Simulation summary

Crystal & Space group & System & Method & Volume [Å3/atom] & experiment \\
\hline
tetragonal CaFCl & P4/nmm & +1.5% biaxial strain in the (001) plane & r²SCAN+D3(BJ) & 17.0 & unstrained CaFCl (P4/nmm): volume 17.23 Å³/atom (diffraction) \\
CdTe & - & - & rev-vdW-DF2 & 36.2 & volume 34.01 Å³/atom (diffraction) \\
cubic AgF & Pm$\bar{3}$m & -2% biaxial strain in the (001) plane & SCAN & 12.9 & unstrained AgF (Fm-3m): volume 14.89 Å³/atom (diffraction) \\
NiFe & P-6m2 & - & EAM (force field) & 11.3 & NiFe (P4/mmm): volume 11.49 Å³/atom (diffraction) \\